Simulation summary

- cubic CsRbPdCl$_{6}$ (F$\bar{4}$3m, No. 216), neutral Cu interstitial, periodic cell with 36 atoms: B3LYP maximum site-projected spin moment 0.556 μ_B
- Ge$_{4}$H, sheet, Br substituted for the outermost H atoms: revPBE+D3(BJ) work function 5.38 eV
- orthorhombic FeCoB$_{2}$ (Pmc2$_{1}$, No. 26), (010) face, 11.7 Å slab: PBEsol work function 4.76 eV
- tetragonal AgZr$_{2}$ (I4/mmm, No. 139): PBE density of states N(E) averaged over approximately E$_{F}$ ± 0.4 eV 0.712 states/eV per atom
- CrVP2 (Imm2): WC density of states N(E) averaged over approximately E$_{F}$ ± 0.2 eV 0.616 states/eV per atom, avg. Fermi velocity v$_{F}$ 2.847 10⁵ m/s
- cubic ordered Al$_{0.25}$Ga$_{0.75}$P (P$\bar{4}$3m, No. 215): GW (G₀W₀@PBE) calculated energy band gap 2.06 eV
- rhombohedral Na$_{2}$TaNbO$_{6}$ (R$\bar{3}$, No. 148): PBE cell parameter a 5.546 Å, c-axis lattice parameter 13.72 Å
- α-Ta$_{2}$C (P$\bar{3}$m1, No. 164), B at the C position, 1 out of 9: PBEsol cell parameter a 3.100 Å, c-axis lattice parameter 4.936 Å, average nearest-neighbor distance at the 6-coordinate dopant site 2.207 Å, ΔV/V (per-atom volumes) 0.533 %
- trigonal GaAlAsSb (P3m1, No. 156): PBE cell parameter a 4.220 Å, c-axis lattice parameter 13.88 Å, theoretical density 4.552 g cm⁻³, ⟨d$_{NN}$⟩ 2.554 Å, shortest interatomic distance d$_{min}$ 2.495 Å
- AuCuSb2 (P-3m1), Ag substituting for Cu, 1 in 9: PBEsol substitution energy E$_{sub}$ 0.31 eV
- orthorhombic BaCl$_{2}$ (Pnma, No. 62), (001) face, 4.7 Å slab: PBEsol conduction band minimum below the vacuum level 2.03 eV
- alpha-PbO2-type GeO$_{2}$ (Pbcn, No. 60), (100) face, 6.5 Å slab: LDA conduction band minimum below the vacuum level 6.88 eV
- orthorhombic ordered Ge$_{0.5}$Si$_{0.5}$O$_{2}$ (Cmmm, No. 65), (010) face, 12.3 Å slab: r²SCAN ionization potential (IP) 8.14 eV
- tetragonal HfTi$_{2}$N$_{3}$ (I4/mmm, No. 139), neutral Ti vacancy, periodic cell with 30 atoms: PBEsol average outward displacement of the defect's nearest neighbors 0.078 Å, maximum host-atom displacement 0.144 Å
- hexagonal TaSeTe (P$\bar{6}$m2, No. 187), Bi at the Ta position (next to 6 Te), 1 out of 8: LDA (remark: doubtful: it includes the strain energy of another functional's geometry) substitution energy E$_{sub}$ 2.31 eV
- CdZn2O3 (P3m1): PBE cell parameter a 3.361 Å, c-axis lattice parameter 8.432 Å
- monoclinic HfZrS$_{2}$Te$_{2}$ (Pm, No. 6): optB88-vdW density of states N(E) averaged over approximately E$_{F}$ ± 0.4 eV 0.178 states/eV per atom
- monoclinic SnPt$_{3}$SSe$_{7}$ (Pm, No. 6), neutral Pt vacancy (next to 1 S and 5 Se), 24-atom supercell, referenced to the pure elements: PET-OMat-S (machine-learned potential) (remark: doubtful: it includes the strain energy of another functional's geometry) defect formation enthalpy ΔH$_{f}$ 2.65 eV
- WVS2Se2 (P-6m2), P substituting for Se, 1 in 8: PBE density of states N(E) averaged over approximately E$_{F}$ ± 0.4 eV 0.338 states/eV per atom, degree of spin polarisation around E$_{F}$ 6.97 %, maximum site-projected spin moment 0.838 μ_B
- rhombohedral MgAl$_{2}$N$_{2}$ (R$\bar{3}$m, No. 166), (11$\bar{2}$0) face, 7.6 Å slab: HSE06 conduction band minimum below the vacuum level 3.16 eV
- monoclinic ordered Ge$_{1.5}$Si$_{1.5}$N$_{4}$ (C2, No. 5), neutral Si vacancy (site 1 of 2), 28-atom supercell, referenced to the pure elements: PET-OMat-S (machine-learned potential) defect formation enthalpy ΔH$_{f}$ 9.86 eV
- Sn2CGe (P3m1), (11-20) surface, 3.9 Å film: PBEsol ionization potential (IP) 4.13 eV
- trigonal ordered In$_{0.5}$Ga$_{0.5}$Sb (P3m1, No. 156): PBEsol cell parameter a 4.453 Å, c-axis lattice parameter 7.354 Å, theoretical density 5.629 g cm⁻³, ⟨d$_{NN}$⟩ 2.698 Å, shortest interatomic distance d$_{min}$ 2.658 Å
- Rb2SnF6 (P-3m1), (11-20) surface, 9.3 Å film: HSE06 ionization potential (IP) 9.85 eV
- tetragonal SrCaNb$_{2}$O$_{6}$ (P4mm, No. 99): PBE volume 13.3 Å^3/atom
- In2Ga3PAs4 (I-4m2), Se substituting for As (next to 2 Ga and 2 In), 12.5% Se: PBEsol calculated energy of the lowest unoccupied state relative to the highest occupied state 0.000 eV
- MgO, neutral interstitial O, supercell size: 54 atoms, chemical potential limit: Mg-rich: PW91 (remark: doubtful: it includes the strain energy of another functional's geometry) defect formation enthalpy ΔH$_{f}$ 8.58 eV
- rocksalt ZnO (Fm$\bar{3}$m, No. 225): r²SCAN calculated minimum direct band gap 2.915 eV; vs measured: ZnO (P63mc): band gap = 3.2 eV (300 K)
- trigonal GeSi$_{2}$C$_{2}$Sn (P3m1, No. 156), (11$\bar{2}$0) face, 3.5 Å slab: PBE conduction band minimum below the vacuum level 4.01 eV
- tetragonal RuCuAl$_{4}$ (I422, No. 97): PBEsol (remark: doubtful: the cell is unstable against strain in DFT) single-crystal elastic constant C11 139.3 GPa, single-crystal elastic constant C12 154.8 GPa, single-crystal elastic constant C13 62.72 GPa, single-crystal elastic constant C33 177.1 GPa, single-crystal elastic constant C44 41.82 GPa
- hexagonal AuZn (P6$_{3}$/mmc, No. 194), (10$\bar{1}$0) face, 13.6 Å slab: PBEsol surface energy 0.74 J/m²
- hexagonal KSnAs (P6$_{3}$mc, No. 186): mBJ calculated largest energy gap near the Fermi level 0.999 eV, calculated energy of the lowest unoccupied state relative to the highest occupied state 0.999 eV; vs measured: band gap = 0.65 eV (powder, diffuse reflectance)